Calculated properties

MnH2 (Fm-3m) | PBEsol | net magnetic moment: 0.81 μB/atom
tetragonal USbSe (P4/nmm, tetragonal) | rVV10 | net magnetic moment: 0.91 μB/atom; vs measured: saturation moment per atom 0.56 μB (5 K, spontaneous moment from easy-axis magnetisation)
monoclinic Fe7Ni3 (C2/m, monoclinic) | LDA | net magnetic moment: 1.48 μB/atom; vs measured: Fe0.7Ni0.3 (alloy): saturation moment per atom 2.272 μB (2 K, mean moment, mainly bcc with minor fcc before annealing)
H4NiO2F2 (C2/m) | rev-vdW-DF2 | net magnetic moment: 0.22 μB/atom